We ran HSE06 on Bi_Te (site 2 of 2) in ordered Mg₀.₅Cd₀.₅S₀.₂₅Te₀.₇₅ [C2, no. 5] (1 in 12) and found that its calculated largest energy gap near the Fermi level is 0.780 eV, its calculated ε(lowest unoccupied) − ε(highest occupied) is 0.780 eV, its M_tot per cell is 1 μB and its largest atomic spin magnetic moment is 0.343 μB.
When Ca2LaRuO6 [R-3] is calculated with WC, the largest atomic spin magnetic moment is 1.886 μB.
We ran r2SCAN on Ca2Ni2Ga3 [C2/m] and found that its unit-cell parameter a is 10.38 Å, its cell parameter along the b axis is 3.971 Å, its unit-cell parameter c is 7.123 Å, its ρ is 5.295 g/cm³, its average distance from each atom to its closest neighbor is 2.545 Å and its lattice angle β of the conventional cell is 119.7 °.
We ran OFR2 on Pd substituting for Pt in PtNi3GeSi3 [R3] (1 in 4) and found that its average DOS within approximately ±0.4 eV of the Fermi level is 0.400 states/eV per atom.
When neutral V_I (site 1 of 2) in beta-BiI (24-atom cell) is calculated with r²SCAN+D3(BJ), the average displacement of first-nearest-neighbor atoms away from the defect site is -0.221 Å and the largest displacement of a host atom is 0.321 Å.
We ran HSE06 on Hf substituting for Sc in ScAg3Zn2 [P63/mmc] (1 in 6) and found that its average DOS within approximately ±0.4 eV of the Fermi level is 0.427 states/eV per atom.
When neutral Y_In in Y₃Pd₂In₃ [P31m, no. 157] (24-atom cell, from the pure elements) is calculated with AM05 (remark: doubtful: it includes the strain energy of another functional's geometry), the E_f is 0.72 eV.
We ran r²SCAN+SOC on Na_Ca in Ca₂PdZn₄Si₃ [P4̄m2, no. 115] (1 in 8) (remark: doubtful: it includes the strain energy of another functional's geometry) and found that its substitution energy is 1.64 eV.
When Cl_S in a sheet of TaSSe (1 in 12) is calculated with r2SCAN (remark: doubtful), the E_vac − EF is 5.71 eV.
When a (100) slab of RbZnInAs₂ [C2/m, no. 12] (6.7 Å film) is calculated with r2SCAN, the electron affinity is 3.01 eV.
When a (0001) slab of CrPt₃ [P6₃/mmc, no. 194] (11.2 Å film) is calculated with r²SCAN+rVV10, the surface energy per unit area is 2.13 J m⁻².
We ran HSE06 on Pb_Ta in TaIrSi [Pnma, no. 62] (1 in 8) and found that its average DOS within approximately ±0.4 eV of the Fermi level is 0.227 states/eV per atom.
We ran HSE06 on a (100) slab of ordered In₀.₅Ga₀.₅S₀.₅Se₀.₅ [Pmn2₁, no. 31] (9.7 Å film) and found that its electron affinity is 4.35 eV.
We ran DD-r²SCANH on Sc₂InAl₃N₆ [Pmm2, no. 25] and found that its calculated largest energy gap near the Fermi level is 2.714 eV and its calculated ε(lowest unoccupied) − ε(highest occupied) is 2.714 eV.
We ran r2SCAN on a (100) slab of Y₂VAsO₈ [I4̄m2, no. 119] (7.1 Å film) and found that its VBM depth below vacuum is 7.69 eV.
When Co_Mn in MnAl₁₂ [Im3̄, no. 204] (1 in 4) is calculated with vdW-DF2, the substitution energy is 0.13 eV.
When Se_S in BH₃S [Pmc2₁, no. 26] (1 in 12) is calculated with LDA, the substitution energy is 0.81 eV.
When a (100) slab of Ir₃Zn₇ [C2/m, no. 12] (6.7 Å film) is calculated with HSE06 (remark: doubtful: it includes the strain energy of another functional's geometry), the surface energy per unit area is 1.82 J m⁻².
When Ti₂Ru [I4/mmm, no. 139] is calculated with BEEF-vdW, the average DOS within approximately ±0.2 eV of the Fermi level is 1.011 states/eV per atom and the ⟨vF⟩ is 2.931 10⁵ m/s.
We ran HSE03 on a (100) slab of Mg₅In [Amm2, no. 38] (6.5 Å film) (remark: doubtful: it includes the strain energy of another functional's geometry) and found that its surface energy per unit area is 0.71 J m⁻².
As measured, undoped Li3TaO4 (alloy, Fm-3m) has a band gap of 4.65 eV. We ran r2SCAN on Zn_Li (site 3 of 3) in Li₃TaO₄ [P2/c, no. 13] (1 in 12) and found that its calculated largest energy gap near the Fermi level is 3.772 eV and its calculated ε(lowest unoccupied) − ε(highest occupied) is 0.131 eV.
When C_N in ZnTiN₂ [I4̄2d, no. 122] (1 in 16) is calculated with vdW-DF2 (remark: doubtful: it includes the strain energy of another functional's geometry), the substitution energy is 3.71 eV.
When YTi₆Sn₄ [R3̄m, no. 166] is calculated with PET-OMat-S (machine-learned potential), the cell volume per atom is 20.0 Å³/atom.
When a 2D sheet of Ca₂SCl₂ [R3̄m, no. 166] (1 layer) is calculated with PBEsol+D3(BJ) (remark: doubtful: it includes the strain energy of another functional's geometry), the E_form is -2.42 eV per atom.
We ran r2SCAN on the (100) surface of Hf6C3N2O [C2/m] (20.5 Å film) and found that its average DOS within approximately ±0.2 eV of the Fermi level is 0.244 states/eV per atom.
We ran PBEsol on Cd substituting for In in Mg6RhIn2 [P31m] (1 in 12) (remark: doubtful) and found that its average DOS within approximately ±0.4 eV of the Fermi level is 0.376 states/eV per atom.
When a (112̄0) slab of Fe₂Co [P3̄m1, no. 164] (7.9 Å film) is calculated with v2-sregTM, the E_vac − EF is 4.93 eV.
When V substituting for Nb in NbRh [P4/mmm] (1 in 16) is calculated with r2SCAN, the substitution energy is 0.13 eV.
When neutral Sbᵢ in LaNiSb₂ [P4/nmm, no. 129] (32-atom cell, from the pure elements) is calculated with HSE06 (remark: doubtful: it includes the strain energy of another functional's geometry), the E_f is 2.21 eV.
We ran r²SCAN+rVV10 on the (0001) surface of Sc4Co2Cu [R-3m] (21.1 Å film) and found that its surface energy per unit area is 1.28 J m⁻².
When a (112̄0) slab of La₂PtSe [P6₃/mmc, no. 194] (6.2 Å film) is calculated with HSE06 (remark: doubtful: this k-mesh is coarse for a metal), the VBM depth below vacuum is 2.91 eV.
When Sc_Y in Y₂Zn₂In [P4/mbm, no. 127] (1 in 12) is calculated with HSE06, the substitution energy is 0.29 eV.